First-principles data

PBEsol predicts that RhAlTi$_2$ [P4/mmm] has a frequency of the lowest Γ-point optical mode (negative values denote imaginary frequencies) of 136.4 1/cm.
HISS+SOC gives Al$_2$In$_3$As$_4$Sb [Imm2] a calculated energy band gap of 1.21 eV.
BLYP predicts that AgO [P42/mmc] has an atomic volume of 16.0 A^3/atom. Experiment gives AgO (C2/c) a volume of 13.33 Å³/atom (diffraction).
PET-OMAD-S (machine-learned potential) predicts that Au2InSn [R3m] has an atomic volume of 22.5 A^3/atom.
r2SCAN predicts that PtCaSe$_6$ [P$\bar{1}$] has a Debye temperature from elastic constants of 144.6 K.
r2SCAN predicts that HgAg$_2$Br$_2$I$_2$ [P1] ((010)-plane biaxial strain: -0.75%) has a first-shell Ag bond distance (max.) of 2.833 Å and a lattice strain Δd/d$_0$ of the (010) planes of 1.089 %.
r2SCAN+rVV10+SOC predicts that 1T-PtSe$_2$ [P$\bar{3}$m1] has a N(E) within ~0.4 eV of E$_F$ of 0.182 states/eV per atom.
rVV10 predicts that Sn$_3$CdO$_4$ [Amm2] (remark: without LO-TO splitting) has a top zone-centre optical mode of 468 1/cm.
HISS predicts that Al3PAsSb [P3m1] has a calculated energy band gap of 1.34 eV.
PBEsol0 predicts that Tl$_3$TeCl [C2/m] has a calculated minimum direct band gap of 1.613 eV.
r2SCAN predicts that CuPt-type AlInP$_2$ ((0001)-plane biaxial strain: -1%) has an atomic volume of 22.6 A^3/atom.
BEEF-vdW predicts that SnNi$_6$W [P4/mmm] has a N(E) within ~0.2 eV of E$_F$ of 1.015 states/eV per atom.